## AlSiP (space group R3m)
PET-MAD-S 1.6 (machine-learned potential) results
volume: 20.6 Å³/atom

## NbFeF6 (space group Fm-3m)
r2SCAN meta-GGA results
volume: 16.0 Å³/atom
experimental value: NbFeF6 (R-3): volume 14.85 Å³/atom (diffraction)

## Ga4InAs2P3 (space group R3m)
DFT (PBEsol) results
volume: 22.2 Å³/atom

## NbIrGe (space group P-6m2)
HISS+SOC results
volume: 15.1 Å³/atom
experimental value: NbIrGe (Pnma): volume 15.52 Å³/atom (diffraction)

## Hg3AuCa (space group I4mm)
DFT (PBEsol) results
volume: 23.9 Å³/atom

## Sc3LaN4 (space group P-6m2)
SevenNet-0 (machine-learned potential) results
volume: 15.7 Å³/atom

## anti-ReO3 Cu3N, +3% uniaxial strain along [111]
DFT (PBEsol) results
volume: 13.6 Å³/atom
experimental value: unstrained Cu3N (Pm-3m): volume 13.87 Å³/atom (diffraction)

## CuGaSn (space group P4/nmm)
r²SCAN+SOC results
volume: 19.0 Å³/atom

## TaZnAg (space group P4/nmm)
PET-OMat-S (machine-learned potential) results
volume: 16.8 Å³/atom

## CaMg2P2 (space group P-3m1), -2.4% uniaxial strain along [0001]
PET-OMat-S (machine-learned potential) results
volume: 21.5 Å³/atom

## ZnCd2PbSe4 (space group Pm), +2.4% biaxial strain in the (001) plane
BEEF-vdW results
volume: 31.6 Å³/atom

## Zn3Hg3SeTe5 (space group P3m1)
r2SCAN meta-GGA results
volume: 31.0 Å³/atom

## GaAl3As2Sb2 (space group P3m1)
DFT (PBEsol) results
volume: 25.9 Å³/atom

## L21 AlFeCo2, -1.5% uniaxial strain along [111]
DFT (PBEsol) results
volume: 11.0 Å³/atom

## NbSiBi (space group P4/nmm)
BLYP results
volume: 21.4 Å³/atom

## GaTi5 (space group Cmmm), +1% uniaxial strain along [001]
HSE06 hybrid DFT results
volume: 16.6 Å³/atom